Computed values

Q: What does r2SCAN give for RuGa2 in Fddd?
A: The lattice parameter a is 4.730 angstrom, the length of lattice vector b is 8.195 angstrom and the lattice parameter c is 8.694 angstrom.
In experiments on RuGa2 (Fddd), a = 8.19, c = 8.712 Å (orthorhombic TiSi2 type, ceramic, powder XRD, on the paper's own axes).